According to rigid-ion Morse (force field), magnesium metagermanate (R32, no. 155) has an elastic constant C44 of 87.85 GPa.
According to PET-MAD-S 1.6 (machine-learned potential), MoSi₂C₃ (P3m1, no. 156) has an elastic constant C44 of 68.31 GPa and a Poisson's ratio (Hill average) of 0.283.
At the rigid-ion Morse (force field) level, MgZn2SiO5 (P4/nmm) shows an elastic constant C44 of 95.40 GPa, a highest zone-centre vibration of the computed cell of 974.4 cm⁻¹, a Poisson's ratio (Hill average) of 0.291, a longitudinal speed of sound in a polycrystal of 7.388 km/s, a transverse speed of sound in a polycrystal of 4.013 km/s and an elastic Debye temperature of 608.8 K.
According to PET-OMat-S (machine-learned potential), FeGa₂F₉ (iron gallium fluoride) (P3̄m1, no. 164) has an elastic constant C44 of 82.72 GPa and a highest zone-centre vibration of the computed cell of 657.5 cm⁻¹.
According to MACE-MPA-0 (machine-learned potential), ordered Na₀.₅Li₀.₅Ta₀.₂₅Nb₀.₇₅O₃ (R3, no. 146) has an elastic constant C44 of 38.30 GPa, a highest zone-centre vibration of the computed cell of 886.2 cm⁻¹, a Poisson's ratio (Hill average) of 0.273, a longitudinal speed of sound in a polycrystal of 5.550 km/s, a transverse speed of sound in a polycrystal of 3.101 km/s and an elastic Debye temperature of 450.0 K.
At the DFT (PBEsol) level, wurtzite cadmium selenide shows an elastic constant C44 of 12.88 GPa, a Poisson's ratio (Hill average) of 0.368, a longitudinal speed of sound in a polycrystal of 3.566 km/s, a transverse speed of sound in a polycrystal of 1.627 km/s and an elastic Debye temperature of 179.5 K. In experiments on it, the C44 is 13.4 GPa, the Poisson's ratio is 0.37, the longitudinal speed of sound is 3.86 km/s (single crystal, 300 K, piezoelectrically active mode), the transverse speed of sound is 1540 m/s (hexagonal, class 6mm, piezoelectrically stiffened shear mode v4D) and the Debye temperature is 180 K.
According to SevenNet-0 (machine-learned potential), ordered Al₁.₅In₀.₅CO (P3m1, no. 156) has an elastic constant C44 of 50.65 GPa, a highest zone-centre vibration of the computed cell of 816.8 cm⁻¹, a Poisson's ratio (Hill average) of 0.337, a longitudinal speed of sound in a polycrystal of 7.041 km/s, a transverse speed of sound in a polycrystal of 3.494 km/s and an elastic Debye temperature of 498.7 K.
According to SevenNet-0+D3(BJ) (machine-learned potential), ordered In₀.₅Ga₀.₅S (P6₃mc, no. 186) has an elastic constant C44 of 6.27 GPa and a Poisson's ratio (Hill average) of 0.314.
According to DFT (PBE), tin dioxide (P3₁21, no. 152) has an elastic constant C44 of 7.86 GPa, a Poisson's ratio (Hill average) of 0.311, a longitudinal speed of sound in a polycrystal of 2.334 km/s, a transverse speed of sound in a polycrystal of 1.221 km/s and an elastic Debye temperature of 153.9 K. As measured, SnO2 (P42/mnm) has a Poisson's ratio of 0.29 (298 K). As measured, SnO2 (cassiterite, P42/mnm) has a longitudinal speed of sound of 6.95 km/s (mean value for mineral). As measured, SnO2 (rutile, P42/mnm) has a transverse speed of sound of 3.84 km/s and a Debye temperature of 563 K.
At the SevenNet-0 (machine-learned potential) level, NaLiTa2O6 (R3) shows an elastic constant C44 of 60.59 GPa, a highest zone-centre vibration of the computed cell of 906.6 cm⁻¹, a Poisson's ratio (Hill average) of 0.241, a longitudinal speed of sound in a polycrystal of 5.229 km/s, a transverse speed of sound in a polycrystal of 3.055 km/s and an elastic Debye temperature of 444.4 K.
At the DFT (PBE) level, ordered InP₀.₅Sb₀.₅ (P3m1, no. 156) shows an elastic constant C44 of 18.85 GPa, a Poisson's ratio (Hill average) of 0.287, a Vickers hardness (empirical estimate) of 3.340 GPa, a longitudinal speed of sound in a polycrystal of 3.821 km/s, a transverse speed of sound in a polycrystal of 2.088 km/s and an elastic Debye temperature of 220.0 K.
According to PBE+D3(BJ), Pt4SeS7 (P3m1) (remark: doubtful) has an elastic constant C44 of 46.59 GPa and a Poisson's ratio (Hill average) of 0.193.
According to DFT (PBE), K2AlF5 (P4/mmm) has an elastic constant C44 of 15.60 GPa, a Poisson's ratio (Hill average) of 0.267, a longitudinal speed of sound in a polycrystal of 4.773 km/s, a transverse speed of sound in a polycrystal of 2.689 km/s and an elastic Debye temperature of 348.6 K.
According to PET-OMAD-S (machine-learned potential), Mo₃TiC₂N₂ (P3̄m1, no. 164) has an elastic constant C44 of 202.0 GPa and a Poisson's ratio (Hill average) of 0.241.
According to DFT (PBEsol), ordered Mg₀.₅Zn₀.₅S₀.₅Se₀.₅ (P3m1, no. 156) has an elastic constant C44 of 16.76 GPa, a Poisson's ratio (Hill average) of 0.345, a longitudinal speed of sound in a polycrystal of 4.885 km/s, a transverse speed of sound in a polycrystal of 2.374 km/s and an elastic Debye temperature of 281.1 K.
According to MACE-MPA-0 (machine-learned potential), ordered Cd₀.₄Hg₀.₄Zn₀.₂Te (R3m, no. 160) has an elastic constant C44 of 11.54 GPa and a Poisson's ratio (Hill average) of 0.332.
At the PET-OMat-S (machine-learned potential) level, TaSiC₂ (P6₃mc, no. 186) shows an elastic constant C44 of 56.92 GPa.
According to MACE-MPA-0 (machine-learned potential), ordered Hf₀.₅Zr₀.₅Si₀.₅Ge₀.₅O₄ (I4̄, no. 82) has an elastic constant C44 of 72.27 GPa, a highest zone-centre vibration of the computed cell of 791.7 cm⁻¹, an energy of mixing from HfZrGe2O8 and HfZrSi2O8 in the I-4 structure of 3.326 meV/atom, a Poisson's ratio (Hill average) of 0.317, a longitudinal speed of sound in a polycrystal of 7.144 km/s and a transverse speed of sound in a polycrystal of 3.701 km/s.
According to SevenNet-l3i5 (machine-learned potential), intermetallic TaWCo₆ (P6̄m2, no. 187) has an elastic constant C44 of 60.55 GPa.
According to SevenNet-0 (machine-learned potential), ordered CdSe₀.₂Te₀.₈ (R3m, no. 160) has an elastic constant C44 of 8.77 GPa.
At the DFT (PBEsol) level, copper aluminum ditelluride (P3m1, no. 156) (remark: doubtful) shows an elastic constant C44 of 15.12 GPa and a Poisson's ratio (Hill average) of 0.373.
At the PET-MAD-S 1.6 (machine-learned potential) level, Li₂CuAlAs₂ (lithium copper aluminum arsenide) (R3m, no. 160) shows an elastic constant C44 of 15.68 GPa.
At the PET-OMat-S (machine-learned potential) level, TiTaC (titanium tantalum carbide) (P3m1, no. 156) (remark: doubtful: the cell is unstable against strain in DFT) shows an elastic constant C44 of 53.43 GPa, a Poisson's ratio (Hill average) of 0.302, a longitudinal speed of sound in a polycrystal of 5.461 km/s, a transverse speed of sound in a polycrystal of 2.909 km/s and an elastic Debye temperature of 405.9 K.
According to MACE-MPA-0 (machine-learned potential), ordered In₀.₈Ga₀.₂P₀.₆As₀.₄ (R3m, no. 160) has an elastic constant C44 of 22.44 GPa, a Poisson's ratio (Hill average) of 0.314, a Vickers hardness (empirical estimate) of 3.868 GPa, a longitudinal speed of sound in a polycrystal of 4.444 km/s, a transverse speed of sound in a polycrystal of 2.313 km/s and an elastic Debye temperature of 257.6 K.